Calculated properties

tetragonal Mg2ScCu3 in P4/mmm, fixed Mg2ScPd3 cell
functional: DFT (PBEsol)
remark: without LO-TO splitting
highest optical phonon frequency at Γ: 267 1/cm

hexagonal AlB2 in P6/mmm, uniaxial [11-20] strain of +1.2%
functional: DFT (PBEsol)
remark: without LO-TO splitting
highest optical phonon frequency at Γ: 979 1/cm
measured: unstrained AlB2 (hexagonal AlB2-type, P6/mmm): highest zone-centre phonon 980 cm⁻¹ (Raman scattering)

rhombohedral In2Al2As3Sb in R3m
functional: r2SCAN meta-GGA
remark: without LO-TO splitting
highest optical phonon frequency at Γ: 361 1/cm

Al3SbS4Se2 in Cm
functional: r2SCAN meta-GGA
remark: without LO-TO splitting
highest optical phonon frequency at Γ: 513 1/cm

15R-ZnS, +1.6% biaxial (0001) strain at constant perpendicular cell length
functional: r2SCAN meta-GGA
remark: without LO-TO splitting
highest optical phonon frequency at Γ: 330 1/cm
measured: unstrained ZnS (F-43m): highest zone-centre phonon 277 cm⁻¹ (Raman scattering at room temperature)

cubic TiRh7 in Fm-3m, under biaxial strain of +1% in the (001) plane
functional: PET-MAD-S 1.6 (machine-learned potential)
remark: without LO-TO splitting
highest optical phonon frequency at Γ: 247 1/cm

orthorhombic YNi4Al in Cmmm
functional: DFT (PBEsol)
remark: without LO-TO splitting
highest optical phonon frequency at Γ: 404 1/cm

orthorhombic Si2Ge3C in Imm2, under biaxial strain of -0.5% in the (001) plane
functional: MACE-MPA-0 (machine-learned potential)
remark: without LO-TO splitting
highest optical phonon frequency at Γ: 488 1/cm

tetragonal Y2CoPtB in P4/mmm, under biaxial strain of -1.5% in the (110) plane
functional: DFT (PBEsol)
remark: without LO-TO splitting
highest optical phonon frequency at Γ: 842 1/cm

BiGaF6 in R-3, +0.5% biaxial strain in the (11-20) plane
functional: r2SCAN meta-GGA
remark: without LO-TO splitting
highest optical phonon frequency at Γ: 582 1/cm

rhombohedral Ag2Cu3 in R-3m
functional: MACE-MPA-0 (machine-learned potential)
remark: without LO-TO splitting
highest optical phonon frequency at Γ: 268 1/cm

cubic Au2As in Fm-3m
functional: DFT (PBEsol)
remark: without LO-TO splitting
highest optical phonon frequency at Γ: 122 1/cm

1T-PtS2 in P-3m1, +1.12% shear strain between [1-100] and [0001]
functional: rVV10
remark: without LO-TO splitting
highest optical phonon frequency at Γ: 319 1/cm
measured: PtS2 (P-3m1): highest zone-centre phonon 343 cm⁻¹ (film, Raman)

cubic WMo2Cr in F-43m, under biaxial strain of -2.25% in the (001) plane
functional: MACE-MPA-0 (machine-learned potential)
remark: without LO-TO splitting
highest optical phonon frequency at Γ: 279 1/cm

trigonal CsKPdC2 in P3m1, fixed RbKPdC2 cell
functional: MACE-MPA-0 (machine-learned potential)
remark: without LO-TO splitting
highest optical phonon frequency at Γ: 1865 1/cm

Al2SSe2 in Cc
functional: r2SCAN meta-GGA
remark: without LO-TO splitting
highest optical phonon frequency at Γ: 491 1/cm

triclinic ZrAuCl6 in P-1, under biaxial strain of -3% in the (010) plane
functional: r²SCAN+D3(BJ)
remark: without LO-TO splitting
highest optical phonon frequency at Γ: 353 1/cm

tetragonal Hf3TiCN3 in P4mm
functional: DFT (PBEsol)
remark: without LO-TO splitting
highest optical phonon frequency at Γ: 625 1/cm

zinc-blende GaAs in F-43m, +2.4% uniaxial strain along [111]
functional: r2SCAN meta-GGA
remark: without LO-TO splitting
highest optical phonon frequency at Γ: 263 1/cm
measured: unstrained GaAs (F-43m): highest zone-centre phonon 269 cm⁻¹ (far-infrared ellipsometry)

cubic Mg6Ga2N in Fm-3m
functional: DFT-LDA
remark: without LO-TO splitting
highest optical phonon frequency at Γ: 498 1/cm

tetragonal Nb2Al in I4/mmm
functional: HSE06 hybrid DFT
remark: without LO-TO splitting
highest optical phonon frequency at Γ: 305 1/cm

tetragonal TeS2 in P4_12_12
functional: DFT (PBEsol)
remark: without LO-TO splitting
highest optical phonon frequency at Γ: 330 1/cm

ZnPtAs in F-43m
functional: DFT (PBEsol)
remark: without LO-TO splitting
highest optical phonon frequency at Γ: 163 1/cm

CuAsS in P-3m1, -1.6% biaxial strain in the (10-10) plane
functional: MACE-MPA-0 (machine-learned potential)
remark: without LO-TO splitting
highest optical phonon frequency at Γ: 315 1/cm